Computed values

compound & symmetry & system & observed & functional & remark & result \\
\hline
GeO2 & I-4m2 & - & - & DFT (PBE) & doubtful & directionally averaged hole effective mass (harmonic mean) 4.929 m₀ \\
Ga3N2P & P63mc & at 3 GPa & - & AM05 & - & D(E) averaged from about 0.4 eV below to about 0.4 eV above EF 0.063 states/eV per atom \\
AlGa5As5Sb & P3m1 & - & - & DFT (r2SCAN) & - & compression modulus 69 GPa \\
Al6CoIr3 & P3m1 & - & - & PET-OMat-S (machine-learned potential) & - & compression modulus 158 GPa \\
AgO & I41/a & -1.5% biaxial strain in the (100) plane & unstrained AgO (P21/c): density = 7.4 g/cm³ (pycnometer); unstrained AgO (tetragonal, I41/a): a = 6.833, c = 9.122 Å (neutron powder diffraction) & DFT (PBEsol) & - & length of lattice vector c 9.095 Å; mass density 7.888 g/cm3; ⟨dNN⟩ 2.046 Å; shortest O nearest-neighbour distance 2.026 Å; distance from O to its farthest first-shell neighbor 2.106 Å; relative change in the (100) interplanar spacing 2.110 % \\
NbW2CN2 & P3m1 & - & - & DFT (PBE) & - & D(E) averaged from about 0.2 eV below to about 0.2 eV above EF 0.337 states/eV per atom; direction-averaged Drude plasma frequency 4.233 eV; unscreened plasma energy in the basal plane 4.500 eV; Drude ħω_p (c-axis component) 3.641 eV; bulk resistivity × MFP, directional mean 13.17 10⁻¹⁶ Ω m²; bulk resistivity × MFP, basal plane 12.07 10⁻¹⁶ Ω m² \\
Al3As2Sb & Cm & - & - & PBE+D4 & - & directionally averaged hole effective mass (harmonic mean) 0.223 m₀ \\
BaZnOSe & Pm & - & - & DFT (PBE) & - & average electron effective mass 0.37 m₀ \\
willemite-II Si3N4 & - & -0.5% (001) biaxial strain & - & MACE-MPA-0 (machine-learned potential) & - & ΔE vs. the undeformed cell 0.572 meV per atom; mean biaxial stress (tension positive) -1.870 GPa \\
ordered Sn0.25Ge0.75Te & R-3m & - & - & PET-OMat-S (machine-learned potential) & - & lowest Γ-point phonon frequency excluding acoustic modes (imaginary reported as negative) -81.41 cm-1 \\
Ti2SrBaO6 & Amm2 & - & - & MACE-MPA-0 (machine-learned potential) & - & mean atomic volume 12.9 Å^3/atom \\
GaCuSe2 & P4/mmm & -3% axial strain in the [001] direction & - & DFT (PBEsol) & doubtful & strain averaged over the two transverse directions 0.666 % \\
Pb5CdTe6 & C2/m & +1% uniaxial strain along [100] & - & DFT (PBEsol) & - & unit-cell parameter a 7.875 Å; cell length b 13.48 Å; length of lattice vector c 7.782 Å; mass density 8.165 g/cm3; ⟨dNN⟩ 3.118 Å; shortest Cd nearest-neighbour distance 3.052 Å \\
Ga2Al3As5 & R3m & - & - & DFT (PBE) & - & E_f -0.45 eV/atom \\
Ta2PdSe5 & - & two-dimensional crystal & - & DFT (LDA) & - & calculated E_gap 0.00 eV \\
tetragonal BaO2 & I4/mmm & - & volume = 16.33 Å³/atom (diffraction) & PET-MAD-S 1.6+D3(BJ) (machine-learned potential) & - & mean atomic volume 16.3 Å^3/atom \\
cubic TiSrO3 & - & - & formation enthalpy = -1672.4 kJ/mol (298 K) & revPBE & doubtful: it includes the strain energy of another functional's geometry & E_f -2.94 eV/atom \\
SiO2 & Pbcn & on the lattice of GeO2 & unstrained SiO2 (amorphous): refractive index = 1.46 (infrared); unstrained SiO2 (phase not stated): electronic permittivity = 2.37 & DFT (PBEsol) & - & lowest Γ-point phonon frequency excluding acoustic modes (imaginary reported as negative) 187.4 cm-1; mean high-frequency relative permittivity 3.962; orientationally averaged refractive index in the long-wavelength limit 1.991 \\
zincblende AlP & - & - & a = 5.463 Å (zincblende, 300 K), density = 2.424 g/cm³ & DFT (PBEsol) & - & unit-cell parameter a 5.471 Å; mass density 2.351 g/cm3; ⟨dNN⟩ 2.369 Å; shortest P nearest-neighbour distance 2.369 Å; distance from P to its farthest first-shell neighbor 2.369 Å \\
AgBPb & P63/mmc & - & - & PET-OMAD-S (machine-learned potential) & - & lowest Γ-point phonon frequency excluding acoustic modes (imaginary reported as negative) -245.0 cm-1 \\
Na2GeO3 & Cmc21 & - & - & DFT (r2SCAN) & - & E_f -1.99 eV/atom \\
AlSb & F-43m & - & a = 6.136 Å (sphalerite, 298 K), density = 4.22 g/cm³ (zincblende) & DFT (PBEsol) & - & unit-cell parameter a 6.156 Å; mass density 4.236 g/cm3; ⟨dNN⟩ 2.665 Å; shortest distance between aluminum and a neighbouring atom 2.665 Å \\
Sc6GaN7 & C2/m & - & - & r2SCAN+rVV10 & - & mean atomic volume 11.1 Å^3/atom \\
CSi3O8 & Cmmm & - & - & HSE06@PBE & - & calculated E_gap 4.15 eV \\